Calculated properties

r²SCAN predicts that Pb2O3 [R-3] has a formation enthalpy of -1.08 eV per atom. In experiments on Pb2O3 (P21/c), the formation enthalpy is -491.7 kJ/mol (298 K).

r²SCAN gives In3NiCu4Te8 [#81] a maximum atomic magnetic moment μ_max of 1.05 μB, a magnetisation μ0M of 0.00 T, an absolute spin polarisation at the Fermi level of 0.00 % and a ferromagnetic stabilization energy relative to the lowest competing magnetic order of -12 meV per magnetic atom.

r²SCAN gives PdSbO4 [P21212] an incompressibility of 192 GPa.

r2SCAN+rVV10 gives the (102) surface of Li3Ir3In2 [P-4m2] a specific surface energy of 1.48 J m⁻².

HSEsol predicts that olivine magnesium orthosilicate has a cell volume per atom of 10.1 Å3/atom. When it is measured, the volume is 10.37 Å³/atom (295 K, diffraction).

r²SCAN predicts that a (010)-oriented surface of ZnLa2P4 [#4] has a specific surface energy of 0.79 J m⁻².

r²SCAN predicts that a (010)-oriented surface of WCo2N3 [#44] has a work function of 4.66 eV.

HSE06 predicts that AlBO3 (aluminum orthoborate) [#15] has a computed minimum vertical gap between the valence and conduction bands of 8.83 eV.

r²SCAN predicts that a (001)-oriented surface of Cu4La3Si4 [#71] has a specific surface energy of 0.49 J m⁻².

r2SCAN+rVV10 predicts that B3AsO6 [#5] has a cell volume per atom of 10.4 Å3/atom.

r²SCAN predicts that Ti3La4O12 [#2] has a computed E_gap of 3.26 eV. In the lab, Ti3La4O12 (R-3) shows an optical gap of 3.9 eV (at an unstated temperature, from a diffuse-reflectance Tauc plot, on a powder).

r²SCAN predicts that Va_N^{0} in GaBa3N3 [#12] (N-rich growth conditions) has a formation energy E_f of 1.71 eV.